DFT results

In experiments on LiC (Immm), the highest zone-centre phonon is 1872 cm⁻¹ (powder, Raman at room temperature). With PBE+D3(BJ), we obtain for LiC [Immm] (remark: without LO-TO splitting) a top optical phonon of 1872 cm-1.
Calculations on TiNbRu2 [Fm-3m] (at 15 GPa) with DFT (r2SCAN) yield a mean Fermi velocity of 3.862 10⁵ m/s.
With PET-OMAD-S (machine-learned potential), we obtain for TaSiC₂ [#156] a bulk modulus of 205 GPa.
With DFT (PBEsol), we obtain for ZrSi₂O₆ [#21] (+4.5% biaxial strain in the (001) plane, other dimensions held) a theoretical band gap of 4.52 eV.
As measured, HfO2 (P21/c) has a volume of 11.53 Å³/atom (diffraction). With PET-OMat-S+D3(BJ) (machine-learned potential), we obtain for HfO2 [Pca21] a volume of 11.1 Å³/atom.
With AM05, we obtain for TiMoCN [#160] a density of states within about 0.2 eV of the Fermi level of 0.382 states/eV per atom and a mean Fermi velocity of 5.320 10⁵ m/s.
With DFT (PBE), we obtain for La₂YLuO₆ [#6] (-3% uniaxial strain along [100]) a theoretical band gap of 3.91 eV.
Experimentally, WMoS4 (alloy, P63/mmc) has a smallest direct gap of 1.85 eV (photoluminescence). Calculations on WMoS₄ [#9] with DFT (PBE) yield a theoretical smallest direct gap of 1.172 eV.
With DFT (PBE), we obtain for SrTl [#221] (remark: without LO-TO splitting) a top optical phonon of 85 cm-1.
With DFT (r2SCAN), we obtain for Nb4ZrCN4 [R3m] (at 7.5 GPa) a volume of 10.8 Å³/atom.
Calculations on Y₃Ga₂AlN₆ [#8] with DFT (PBEsol) yield a hole mass (harmonic mean over directions) of 2.197 m_e.
Calculations on Nb₄AsP₃ [#5] (+4.5% shear strain between [001] and [010]) with DFT-LDA (remark: doubtful) yield a density of states within about 0.2 eV of the Fermi level of 0.109 states/eV per atom.